DFT results

LiGeN$_2$ in Pna2$_1$ was studied in HSE06 hybrid DFT, where its maximum local magnetic moment equals 0.59 μ_B, its μ_0M_s equals 0.25 T and its ferromagnetic stabilization energy relative to the lowest competing magnetic order equals 6 meV per magnetic atom.

Within r²SCAN+rVV10, LiCuNi$_2$O$_6$ in R3 is found to have a formation energy per atom of -1.08 eV atom⁻¹.

LiCr$_2$Cl$_6$ in C2 was studied in r²SCAN+U, where its crystallographic density D$_x$ equals 2.97 g/cm³ and its decomposition energy ΔE$_d$ (compound minus competing phases) equals 64 meV atom⁻¹.

Within r2SCAN meta-GGA, CrFeNi$_2$ in I4/mmm is found to have a crystallographic density D$_x$ of 8.19 g/cm³, a decomposition energy ΔE$_d$ (compound minus competing phases) of 86 meV atom⁻¹, a cohesive energy of 4.37 eV atom⁻¹ and a DOS at the Fermi level of 0.45 per eV per atom.

Within r2SCAN meta-GGA, Ti$_3$In in Fm-3m is found to have an atomic volume of 18.3 Å³ per atom.

Li3Ag2FeCl8 in C2/m was studied in r²SCAN+U, where its calculated bandgap equals 1.31 eV.

Ca3Mg2 in R-3m was studied in DFT (PBEsol), where its intrinsic resistivity at 300 K equals 22.2 μΩ·cm.

Experiment gives Ag2Te (P21/c) a volume of 22.56 Å³/atom (297 K, diffraction). Within DFT (PBE), Ag$_2$Te in P2$_1$2$_1$2$_1$ is found to have an atomic volume of 26.3 Å³ per atom.

Within r²SCAN+rVV10, NO$_2$Br in Cmc2$_1$ is found to have a formation energy per atom of -0.09 eV atom⁻¹.

Mn$_2$C in Pnnm (double counting: fixed, kelvin: 600) was studied in PBEsol+DMFT at 600 K with a fixed double counting, where its spectral weight on magnetic ions normalised to the total at the poorer edge of the DMFT energy gap, assigned 0 if there is no gap or a broad band sets it equals 0.0 %.

Gd$_2$IrTl$_2$ in Pn-3m was studied in r2SCAN meta-GGA, where its net magnetization equals 0.00 μB per atom.

In the lab, TiO2 (anatase, I41/amd) shows a smallest direct gap of 3.5 eV. baddeleyite-type TiO2 in P21/c was studied in HSE06 hybrid DFT, where its calculated minimum vertical gap between the valence and conduction bands equals 3.93 eV.

Within r²SCAN+rVV10, AgMnCrO$_5$ in C2/c is found to have a calculated bandgap of 0.00 eV.

Within r²SCAN+U, Li$_4$Ti$_3$O$_8$ in F222 is found to have a formation energy per atom of -2.92 eV atom⁻¹.

Gd2Re3Ru in P63/mmc was studied in r2SCAN meta-GGA, where its net magnetization equals 2.27 μB per atom.

Na$_2$Be$_4$SiP$_2$ in I4/mmm was studied in DD-RSH-CAM, where its calculated bandgap difference (lowest direct − fundamental, DD-RSH-CAM) equals 0.00 eV.